r²SCAN predicts that tetragonal Pd$_6$NiSn (P4/mmm, no. 123) has a mean atomic volume of 15 Å^3/atom. PET-OMat-S (machine-learned potential) predicts that Hf2Pt2ZnCd (P-1) has a mean atomic volume of 18 Å^3/atom. In experiments on ZrSi2 (Cmcm), the volume is 16.71 Å³/atom (diffraction). r²SCAN gives ZrSi2 (P21/m) a mean atomic volume of 17 Å^3/atom. In the lab, Sr2Sb2O2Se3 (P21/c) shows a volume of 24.05 Å³/atom (295 K, diffraction). r²SCAN predicts that monoclinic Sr$_2$Sb$_2$O$_2$Se$_3$ (C2/m, no. 12) has a mean atomic volume of 24 Å^3/atom. GGA-PBEsol predicts that cubic Au$_2$Al (Fm$\bar{3}$m, no. 225) has a mean atomic volume of 18 Å^3/atom. GGA-PBEsol gives orthorhombic Cr$_2$Ir$_3$Rh$_9$Pd$_2$ (Fmm2, no. 42) a mean atomic volume of 13 Å^3/atom. GGA-PBEsol gives hexagonal Pd$_2$Ge (P$\bar{6}$2m, no. 189) a mean atomic volume of 15 Å^3/atom. r²SCAN gives rhombohedral HfTaVC$_2$ (R3m, no. 160) a mean atomic volume of 12 Å^3/atom. rigid-ion Morse (force field) gives triclinic SrGe$_2$O$_5$ (P$\bar{1}$, no. 2) (remark: doubtful) a mean atomic volume of 12 Å^3/atom. r²SCAN predicts that orthorhombic CsRbInBr$_5$ (Pmmm, no. 47) has a mean atomic volume of 40 Å^3/atom. MACE-MPA-0 (machine-learned potential) predicts that tetragonal MgHg$_2$Zn$_2$Se$_5$ (I$\bar{4}$m2, no. 119) has a mean atomic volume of 27 Å^3/atom. GGA-PBEsol predicts that monoclinic Mn$_4$FeNi$_5$ (P2/m, no. 10) has a mean atomic volume of 11 Å^3/atom. GGA-PBEsol predicts that tetragonal Ir$_{12}$Sn$_3$Ge (P$\bar{4}$2m, no. 111) has a mean atomic volume of 15 Å^3/atom. GGA-PBEsol gives LaY3HfZr3O14 (R-3m) a mean atomic volume of 13 Å^3/atom. Experimentally, KBr (Fm-3m) has a volume of 35.94 Å³/atom (diffraction). r²SCAN gives rocksalt potassium bromide (Fm$\bar{3}$m, no. 225) a mean atomic volume of 36 Å^3/atom. MS-B86bl predicts that trigonal Sr$_3$Al$_3$Ge$_2$NbO$_{14}$ (P321, no. 150) has a mean atomic volume of 14 Å^3/atom. r²SCAN gives orthorhombic Lu$_3$Sc$_3$Al$_2$N (Fmm2, no. 42) a mean atomic volume of 21 Å^3/atom. MACE-MPA-0 (machine-learned potential) gives tetragonal Sc$_3$Ni$_2$Ga (P4/mmm, no. 123) a mean atomic volume of 17 Å^3/atom. LDA predicts that monoclinic Ag$_2$CdSnTeS$_2$Se (Cm, no. 8) has a mean atomic volume of 26 Å^3/atom. GGA-PBEsol predicts that orthorhombic CrRh$_5$ (Cmmm, no. 65) has a mean atomic volume of 13 Å^3/atom. GGA-PBEsol predicts that hexagonal Mg$_3$CuAl$_3$Ge$_2$ (P$\bar{6}$2m, no. 189) has a mean atomic volume of 17 Å^3/atom. r²SCAN predicts that monoclinic Mo$_4$Mn$_5$CrFe$_2$ (C2/m, no. 12) has a mean atomic volume of 12 Å^3/atom. As measured, RuB2 (Pmmn) has a volume of 8.97 Å³/atom (diffraction). GGA-PBEsol predicts that orthorhombic ruthenium diboride has a mean atomic volume of 9 Å^3/atom. r²SCAN gives orthorhombic NbCo$_5$PtAl (Amm2, no. 38) a mean atomic volume of 12 Å^3/atom.